With r2SCAN, we obtain for monoclinic BaLuLiTe3 (barium lutetium lithium telluride) [P21/m, no. 11] a volume of 33.3 Å³/atom. Calculations on PbTiGeO5 [C2/c] (at 16 GPa) with HSE06 yield a calculated band gap of 2.75 eV. With r2SCAN, we obtain for tetragonal intermetallic Ti2Nb2MoNi [P4mm, no. 99] (-1.5% biaxial strain parallel to (110)) a volume of 15.7 Å³/atom. With HISS, we obtain for hexagonal intermetallic NbMnAl [P63/mmc, no. 194] (ferromagnetic order) a density of states within about 0.4 eV of the Fermi level of 0.408 states/eV per atom, a spin polarisation near the Fermi level of 17.81 % and a largest spin moment on one atom of 4.190 μB. With SCAN, we obtain for TiMoN2 [P-3m1] a density of states within about 0.2 eV of the Fermi level of 0.323 states/eV per atom. Calculations on tetragonal LaAgSbF [P4/nmm, no. 129] with HSE06 yield an energy of formation of -1.96 eV/atom. Measurements on Sc2Si2O7 (C2/m) find a volume of 11.47 Å³/atom (diffraction). Calculations on monoclinic Sc2Si2O7 [P21/c, no. 14] with MACE-MPA-0 (machine-learned potential) yield a volume of 11.7 Å³/atom. With mBJ, we obtain for YZrNO2 [I212121] a mean electron mass of 0.69 m_e. Calculations on tetragonal intermetallic Ba5In [P4/mmm, no. 123] ([100] axis strained uniaxially by +2%) with LDA yield a density of states within about 0.2 eV of the Fermi level of 1.283 states/eV per atom. Calculations on tetragonal LuNiSi (lutetium nickel silicide) [I41md, no. 109] with HSE06 yield a density of states within about 0.2 eV of the Fermi level of 0.450 states/eV per atom, a shear modulus (Hill average) of 52.74 GPa, a Young's modulus (Hill average) of 138.1 GPa, an elastic constant C11 of 180.5 GPa, an elastic constant C12 of 70.44 GPa and an elastic constant C13 of 95.93 GPa. With PBEsol, we obtain for tetragonal intermetallic Mn3FeAl4 [P4/mmm, no. 123] ([001] axis strained uniaxially by -3%) a mean transverse strain of 1.208 %. With r2SCAN, we obtain for monoclinic ZnPb4Te2Se3 [Cm, no. 8] a volume of 30.5 Å³/atom. Calculations on orthorhombic intermetallic Mn5Co6Ga [Cmmm, no. 65] with PBEsol yield a net moment of 1.67 μB/atom. Calculations on rhombohedral RbICl6 [R-3m, no. 166] with AM05 yield an energy of formation of -0.75 eV/atom. With BLYP, we obtain for monoclinic Tl2SiS3 [C2/m, no. 12] (remark: doubtful: it includes the strain energy of another functional's geometry) an energy of formation of -0.62 eV/atom. With HSE06, we obtain for ilmenite-type NiTiO3 (remark: doubtful: two programs disagree under PBEsol) a calculated band gap of 4.37 eV. Calculations on AgAuZnSiS4 [I-4] with r2SCAN yield a mean electron mass of 0.20 m_e. With PBEsol, we obtain for rhombohedral RbLi2BiCl6 (rubidium lithium bismuth chloride) [R-3, no. 148] an elastic constant C33 of 23.24 GPa, an elastic constant C44 of 5.24 GPa, a Poisson's ratio (Hill average) of 0.286, a longitudinal speed of sound in a polycrystal of 2.924 km/s, a transverse speed of sound in a polycrystal of 1.600 km/s and an elastic Debye temperature of 172.5 K. Calculations on hexagonal CaPd3Si2 (calcium palladium silicide) [P6/mmm, no. 191] with r2SCAN yield an energy of formation of -0.75 eV/atom. With PBEsol, we obtain for tetragonal ordered ZrSi0.5Ge0.5O4 [I-4m2, no. 119] a volume of 11.3 Å³/atom. With HISS, we obtain for tetragonal Cs2MnCl4 (cesium manganese chloride) [I4/mmm, no. 139] (remark: not the ground state) a bulk modulus of 20 GPa. Calculations on rhombohedral CdSiCl6 [R-3, no. 148] with HSE06 yield a calculated band gap of 3.64 eV. Calculations on tetragonal intermetallic CuCo2Al3 [I4/mmm, no. 139] (applied [100]–[001] shear of +6.75%) with WC yield a calculated band gap of 0.00 eV. Calculations on cubic Ca2ScNbO6 (calcium scandium niobium oxide) [Fm-3m, no. 225] with PBEsol yield an energy of formation of -3.09 eV/atom. With PBEsol, we obtain for monoclinic Ag2CaBr4 (silver calcium bromide) [C2/m, no. 12] a volume of 28.8 Å³/atom. Calculations on hexagonal Ni7Ge (nickel germanide) [P-6m2, no. 187] (+3.6% biaxial strain in (0001), no Poisson relaxation) with HISS yield a density of states within about 0.2 eV of the Fermi level of 0.212 states/eV per atom, a spin polarisation near the Fermi level of -11.64 %, a largest spin moment on one atom of 0.996 μB, an energy relative to the unstrained cell of -43.11 meV/atom and a mean in-plane stress, positive in tension of 6.157 GPa. With LAK, we obtain for orthorhombic ZrGe2SiO8 [Cmmm, no. 65] (remark: doubtful: it includes the strain energy of another functional's geometry) an energy of formation of -2.50 eV/atom. With r2SCAN, we obtain for Pd2CuIn [P4/mmm] a density of 10.61 g/cm³, a mean distance to the nearest neighbour of 2.750 Å, a lattice constant a of 4.066 Å, a lattice constant c of 3.704 Å and a mean distance from the Pd site to its 12 nearest neighbours of 2.792 Å. With LDA, we obtain for cubic Ba2FePbO6 (barium iron lead oxide) [Fm-3m, no. 225] (at p = 12 GPa) (remark: not the ground state) a net moment of 0.34 μB/atom. Calculations on Li2GeTe3 [Cm] (Cm order) with PBEsol yield an energy of formation of -0.43 eV/atom. With r2SCAN, we obtain for hexagonal Ba3Mn2O3S4 [P63, no. 173] a density of 4.367 g/cm³, a mean distance to the nearest neighbour of 2.243 Å, a lattice constant a of 10.15 Å, a lattice constant c of 5.946 Å and a mean distance from the Mn site to its first shell of neighbours of 2.217 Å. With rev-vdW-DF2, we obtain for rhombohedral CrSb2Se6 [R3, no. 146] an energy of formation of -0.16 eV/atom.